DFT results

* TiTaC₂ (R3m): PBEsol lowest optical phonon at the zone centre (negative if imaginary) 189.2 cm⁻¹
* BaCu₂Sn₂ (C2/m): rVV10 density of states within about 0.2 eV of the Fermi level 0.479 states/eV per atom
* ZrTa₂C (Cmmm), +2% biaxial strain in the (001) plane, other dimensions held: HISS density of states within about 0.2 eV of the Fermi level 0.471 states/eV per atom, mean Fermi velocity 4.661 10⁵ m/s, energy relative to the unstrained cell 20.41 meV/atom, mean in-plane stress, positive in tension 9.481 GPa
* Zr₂RuHg (P4/mmm): r2SCAN density of states within about 0.2 eV of the Fermi level 0.639 states/eV per atom, mean Fermi velocity 3.664 10⁵ m/s
* Au₄GaAl₃ (P4/mmm): PBEsol volume 16.3 Å³/atom
* NaBSiS₄ (I4̄): PBEsol elastic constant C13 32.79 GPa, elastic constant C33 53.11 GPa, elastic constant C44 22.25 GPa, longitudinal speed of sound in a polycrystal 5.572 km/s
* AuCu I, +1% uniaxial strain along [110]: PBEsol computed band gap 0.00 eV
* TiWSSe₃ (P3m1): r²SCAN+rVV10 volume 20.5 Å³/atom
* Pb₃SSe₂ (P3̄m1): PET-MAD-S 1.6 (machine-learned potential) elastic constant C44 38.35 GPa, Poisson's ratio (Hill average) 0.295, longitudinal speed of sound in a polycrystal 3.234 km/s, transverse speed of sound in a polycrystal 1.743 km/s, elastic Debye temperature 189.4 K
* RuPd₃ (Pm3̄m): r²SCAN+rVV10 computed band gap 0.00 eV
* wurtz-stannite MgCu₂SiS₄, -3.6% biaxial strain in the (010) plane, other dimensions held: PBEsol lowest optical phonon at the zone centre (negative if imaginary) 45.00 cm⁻¹, mean electronic relative permittivity 7.031, long-wavelength refractive index (mean over directions) 2.652
* sellaite (MgF₂): LDA computed smallest direct gap 7.056 eV; vs experiment: band gap 12.4 eV (reflectance)
* In3Sn (Pm-3m): PBEsol computed band gap 0.00 eV; vs experiment: In3Sn (I4/mmm): band gap 0 eV (a metal, no gap)
* Na2Sb2STe2Se (P1): r2SCAN (remark: doubtful) mean electronic relative permittivity 9.993, long-wavelength refractive index (mean over directions) 3.161
* AlP (P4₂/mnm), -1.5% biaxial strain in the (100) plane: GW (G0W0@PBE) computed smallest direct gap 2.826 eV; vs experiment: unstrained AlP (zincblende, F-43m): smallest direct gap 3.62 eV (298 K)
* 3R graphite (C): rev-vdW-DF2 energy relative to the diamond structure -41.20 meV/atom
* Ga₅Al₂SbAs₆ (R3m), +1% uniaxial strain along [11-20]: HSE06 volume 23.9 Å³/atom
* In₃Al₂N₂P₃ (R3m): TM energy of formation -0.21 eV/atom
* B1 CdO, -1.2% biaxial strain in the (001) plane: HSE06 (remark: without LO-TO splitting) top optical phonon 282 cm-1; vs experiment: unstrained CdO (rocksalt, Fm-3m): highest zone-centre phonon 262 cm⁻¹ (infrared measurements)
* Fe₃Ag₃O₄ (R3̄m): PBEsol+SOC (remark: not the ground state) computed band gap 0.00 eV
* CaSn₂Sb (P4/mmm): SOGGA lowest optical phonon at the zone centre (negative if imaginary) 66.36 cm⁻¹
* Ca2SiAl (Cmcm), on the lattice of Ca2GaAl: LDA computed band gap 0.00 eV
* Ni2AgSn (P63/mmc), on the lattice of Ni2InSn: PBEsol resistivity from phonons at 300 K (in the basal plane) 10.72 μΩ cm, resistivity from phonons at 300 K (along c) 19.67 μΩ cm, electron-phonon coupling constant λ 0.339, electrons' mean free path at 300 K 7.462 nm
* Al₄GaSb₄As (Imm2): r2SCAN density 4.395 g/cm³, mean distance to the nearest neighbour 2.615 Å, lattice constant a 4.296 Å, lattice constant b 4.298 Å, lattice constant c 30.27 Å, mean distance from the Sb site to its 4 nearest neighbours 2.654 Å
* Rb₂YScSe₄ (P2/m): r2SCAN lowest optical phonon at the zone centre (negative if imaginary) 59.47 cm⁻¹, mean electronic relative permittivity 5.298, long-wavelength refractive index (mean over directions) 2.302
* Zr4TiAg (P4/mmm): PBEsol+DMFT largest lasting moment of a d shell in the paramagnet 0.290 μB, largest instantaneous moment of a d shell 1.677 μB, mass enhancement of the quasiparticles 1.072
* CaAg₄Sb₂ (R3̄m): HSE06 volume 22.6 Å³/atom
* ZrRu2N3 (P4/mmm): PET-OMat-S (machine-learned potential) volume 10.7 Å³/atom
* Sr₂MnSnO₆ (I4/m), +2.4% biaxial strain in the (001) plane: r²SCAN+rVV10 largest spin moment on one atom 2.615 μB, energy relative to the unstrained cell 13.56 meV/atom, mean in-plane stress, positive in tension 7.324 GPa
* Ir₂Ag₃ (R3̄m): r2SCAN lowest optical phonon at the zone centre (negative if imaginary) 35.87 cm⁻¹
* NbNi₄ (I4/m): r²SCAN+rVV10 volume 11.6 Å³/atom
* C11b Cr₂Al (I4/mmm), -1.6% biaxial strain in the (110) plane: MS2 volume 12.0 Å³/atom